Calculated properties

PBEsol gives KBrCl2 [R-3m] (+1.5% shear strain between [1-100] and [0001]) a strain energy of 0.008 meV/atom and a shearing stress (τ) of 0.004 GPa.
HISS predicts that PtB [#194] has a calculated E$_g$ of 0.0 eV.
PBEsol gives La$_2$Y$_2$PSbBi$_2$ [#10] (-1.2% equibiaxial strain in (100)) (remark: without LO-TO splitting) a highest Γ-point phonon frequency of 233 1/cm.
PBEsol+DMFT gives MnFe$_2$Co$_3$ [#123] (-1.2% equibiaxial strain in (110)) a largest screened d-shell local moment in the paramagnetic phase of 3.336 Bohr magnetons and a maximum instantaneous local moment of a d shell of 3.543 Bohr magnetons.
LDA predicts that SiTe$_2$ [#72] (remark: without LO-TO splitting) has a highest Γ-point phonon frequency of 398 1/cm.
PBEsol gives SrPbSb$_2$O$_4$Cl$_2$ [#38] a bulk modulus of 55 GPa.
rVV10 gives SiH$_3$I [#31] (at p = 1.5 GPa) an atomic volume of 17 Å3/atom. In experiments on SiH3I (P21/c) at ambient pressure, the volume is 19.59 Å³/atom (diffraction).
r²SCAN gives GaSbO$_3$ [#160] (at p = 1.5 GPa) an atomic volume of 12 Å3/atom.
r²SCAN predicts that Rh$_3$Cu$_6$In$_2$Sn [#12] has a D$_{calc}$ of 10.12 g/cm^3, a mean nearest-neighbor separation of 2.678 Å, an a-axis length of 9.516 Å, a unit-cell parameter b of 5.379 Å, a lattice constant c of 6.658 Å and a conventional-cell β of 91.73 degrees.
HSE06 predicts that As$_2$SSe$_2$ [#71] has a calculated E$_g$ of 0.0 eV. In the lab, As2SSe2 (amorphous) shows an optical gap of 1.62 eV (298 K, photon energy where absorption coefficient is about 8 cm-1, optical transmission).
PBEsol predicts that Zr$_5$Ru$_3$ [#123] (uniaxial [110] strain of -0.75%) (remark: without LO-TO splitting) has a highest Γ-point phonon frequency of 247 1/cm.
r²SCAN gives InGeI$_2$Br [#8] a lowest optical-branch frequency at the BZ center (negative for an imaginary mode) of -65.37 1/cm, a ⟨ε$_∞$⟩ of 6.898 and a n$_∞$ (orientational average) of 2.626.